| Formula | Space group | Case | Method | Remark | Result | expt. |
|---|---|---|---|---|---|---|
| ordered InTe0.5S0.5 | Fmmm | -1.6% equibiaxial strain in (001) | PBEsol | - | total energy per atom referenced to zero strain 3.701 meV per atom; avg. in-plane stress (+ = tension) -1.174 GPa | - |
| tungsten | Im-3m | - | EAM (force field) | - | average volume per atom 15.9 Å³/atom | volume 15.85 Å³/atom (diffraction) |
| Bi2InSbTe6 | - | 2D form, biaxial strain ε_∥ = +1% | MACE-MPA-0 (machine-learned potential) | - | total energy per atom referenced to zero strain 1.297 meV per atom; mean in-plane 2D stress (positive = tensile) 0.611 N/m | - |
| YPt2PbP | P4/nmm | - | PBE | - | average volume per atom 20.7 Å³/atom | - |
| Mn6FeNi7 | P4/mmm | -4.5% biaxial strain in (001), no Poisson relaxation | PW91 | - | DOS near E_F (about ±0.4 eV) 0.831 states/eV per atom; spin polarization near the Fermi level -51.97 %; highest spin magnetic moment among all atomic sites 3.514 μ_B | - |
| ordered Cd0.75Hg0.25S | P3m1 | ε_[11-20] = -1%, uniaxial | TPSS | - | calculated E_g (direct) 0.689 eV | - |
| BiSbTe3 | R3m | ε_[11-20] = -3%, uniaxial | r2SCAN+D4 | doubtful: the gap is so narrow that the bands may be crossed or inverted | calculated E_g (direct) 0.080 eV | - |
| HfNbC2 | R-3m | - | r2SCAN | - | average volume per atom 11.8 Å³/atom | - |